Computed values

Sb6S2Se3Te4 (space group Cm)
functional: PBE+D3(BJ)
length of lattice vector a: 21.26 Å
b-axis length: 4.105 Å
c-axis lattice parameter: 9.843 Å
density: 6.118 g/cm³
avg. NN distance rNN: 2.872 Å
∠(a, c) of the conventional cell: 103.0 degrees

RbMg2AsS (space group I-4m2), on the lattice of RbCd2AsS
functional: PBE+D3(BJ)+U
remark: without LO-TO splitting
highest-frequency Γ mode without LO–TO splitting: 346 cm^-1

BaSrRuO4 (space group I4mm)
functional: PBE
cell volume per atom: 15.0 Å^3/atom

In2GaN3 (space group P3m1)
functional: PBEsol
density: 6.691 g/cm³
avg. NN distance rNN: 2.046 Å
length of lattice vector a: 3.411 Å
c-axis lattice parameter: 8.411 Å
mean bond length between the N site and its 4 nearest neighbours: 2.095 Å

BaCoSnTe4 (space group I-4)
functional: MS2
total magnetic moment per atom: 0.43 μ_B/atom

SnSi3 (space group R3m), under biaxial strain of -0.75% in the (0001) plane
functional: PET-OMAD-S (machine-learned potential)
E_strain: 1.149 meV atom⁻¹
average in-plane stress (σxx + σyy)/2 (tensile > 0): -1.088 GPa

Ta2Te3Se, 2D form
functional: PBE
avg. NN distance rNN: 2.703 Å
height difference Δz between the highest and lowest atoms: 3.719 Å
length of lattice vector a: 3.649 Å
b-axis length: 6.292 Å
mean bond length between the Ta site and its 6 nearest neighbours: 2.758 Å

rhombohedral silver bismuth selenide (space group R-3m), uniaxial strain ε = +2.4% along [11-20]
functional: PBEsol
cell volume per atom: 23.9 Å^3/atom
experiment: unstrained AgBiSe2 (R-3m): volume 24.77 Å³/atom (diffraction)

YNi4B (space group P6/mmm), under biaxial strain of +2.4% in the (10-10) plane
functional: r²SCAN
cell volume per atom: 12.5 Å^3/atom

ZnSnO3 (space group C2/m)
functional: r²SCAN
remark: without LO-TO splitting
highest-frequency Γ mode without LO–TO splitting: 690 cm^-1

Y3NbO7 (space group Cmmm), under an applied pressure of 20 GPa
functional: HSE06@PBE
calculated direct band gap: 4.768 eV

Si3CGe2 (space group P3m1), +2.25% biaxial strain in the (0001) plane, other dimensions held
functional: PBEsol
remark: doubtful
electronic density of states near the Fermi level (within about 0.2 eV): 0.111 states/eV per atom

ScGaN2 (space group P-3m1)
functional: PBE0
calculated VBM–CBM gap: 2.30 eV

Mo2TiS6 (space group C2/m)
functional: rev-vdW-DF2
calculated VBM–CBM gap: 0.00 eV

γ-silicon nitride (space group Fd-3m), under an applied pressure of 6 GPa
functional: PBEsol
calculated VBM–CBM gap: 3.36 eV
experiment: Si3N4 (γ, spinel, Fd-3m) at ambient pressure: band gap 5.05 eV

W3MoS3Se5 (space group Cm), under biaxial strain of -1.6% in the (100) plane
functional: GFN1-xTB (tight binding)
calculated VBM–CBM gap: 1.31 eV

HZO (space group P-4m2), under an applied pressure of 12 GPa
functional: MS2
lowest zone-center optical phonon frequency (negative if imaginary): 129.0 cm^-1

MnTaO2S2 (space group Pm), under an applied pressure of 8 GPa
functional: PBEsol
cell volume per atom: 13.3 Å^3/atom

LiAgS2 (space group Pnnm), +1.5% uniaxial strain along [001], other dimensions held
functional: PBEsol
calculated VBM–CBM gap: 0.37 eV

Mo3WS8 (space group Imm2), under biaxial strain of -1% in the (010) plane
functional: optB88-vdW
cell volume per atom: 18.2 Å^3/atom

L12 TiPt3 (space group Pm-3m), under biaxial strain of -2.4% in the (001) plane
functional: r²SCAN
density: 17.81 g/cm³
avg. NN distance rNN: 2.708 Å
minimum distance from Ti to its nearest neighbors: 2.708 Å
longest Ti bond length in the first coordination shell: 2.778 Å
out-of-plane strain normal to (001): 2.524 %

ZnS (space group F-43m), at 12 GPa
functional: PET-MAD-S 1.6 (machine-learned potential)
H − H(R3m): -1.81 meV atom⁻¹

A15 Nb3Ga (space group Pm-3n), uniaxial strain ε = -1.5% along [001]
functional: PBE
cell volume per atom: 17.2 Å^3/atom
experiment: unstrained Nb3Ga (Pm-3n): volume 17.21 Å³/atom (diffraction)

Ag2Cu3Se4 (space group P-43m), under biaxial strain of +1.6% in the (001) plane, other dimensions fixed
functional: PBEsol
E_strain: 4.644 meV atom⁻¹
average in-plane stress (σxx + σyy)/2 (tensile > 0): 2.198 GPa